Calculated properties

compound & space group & case & theory & remark & result & lab value \\
\hline
GdLaBr$_6$ & - & ultrathin sheet, on the lattice of GdYBr6 & DFT-HSE06 & - & EA 3.20 eV & - \\
CoCu$_2$Sn & #187 & - & DFT-r2SCAN & not the ground state; doubtful: the run may have ended in a false, metastable or unconverged electronic or spin state & density 7.767 g cm⁻³; average distance from each atom to its closest neighbor 2.445 angstrom; unit-cell edge length a 3.957 angstrom; cell length c 4.804 angstrom; Co-site bond length averaged over the 6 nearest neighbours 2.560 angstrom & - \\
4H-ZnS & - & - & DFT-PBEsol & - & static relative permittivity 8.9 & ZnS (F-43m): static permittivity 8.9 (300 K, oscillator fit to infrared reflectivity) \\
LaMn$_4$Bi$_{12}$ & #204 & - & DFT-PBE & - & atomic volume 29.3 Å3/atom & - \\
Mg$_2$SnSiO$_6$ & #146 & - & DFT-PBE & - & atomic volume 10.3 Å3/atom & - \\
HfZrSnSe6 & - & sheet & DFT (LDA) & - & IP 6.04 eV & - \\
MoS$_3$ & #11 & - & DFT-HSE06 & - & calculated energy band gap 1.02 eV & - \\
GeSiO4 & F-43m & - & DFT-PBEsol & - & calculated energy band gap 4.27 eV & - \\
InAuSr$_4$N$_2$ & #38 & ε_[100] = +1.2%, uniaxial & DFT-PBE & doubtful & D(E) averaged from about 0.2 eV below to about 0.2 eV above E$_F$ 0.273 states/eV per atom & - \\
TiTaW$_6$ & #47 & +1.6% biaxial strain in the (001) plane, other dimensions held & WC & - & D(E) averaged from about 0.2 eV below to about 0.2 eV above E$_F$ 0.535 states/eV per atom & - \\
RuRhAl2 & P4/mmm & +1% uniaxial strain along [110] & MACE-MPA-0 (machine-learned potential) & - & wavenumber of the lowest-lying optical phonon at the Brillouin zone centre (negative if imaginary) 131.1 cm-1 & - \\
HfMoN$_2$ & #164 & -3% biaxial strain in the (10-10) plane & PW91 & - & calculated energy band gap 0.00 eV & - \\
ScIn2GaO6 & R3 & - & PBEsol0 & - & calculated energy band gap 4.62 eV & - \\
ScGa$_2$AlO$_6$ & #146 & - & DFT-PBE & doubtful & harmonic mean of the directional hole effective masses 2.169 m₀ & - \\
Ge5Si3 & P3m1 & - & Tersoff (force field) & - & atomic volume 21.6 Å3/atom & - \\
Na$_2$Li$_2$TeSe$_3$ & #156 & at 1.5 GPa & DFT-PBE & - & volume strain ε$_V$ -5.338 % & - \\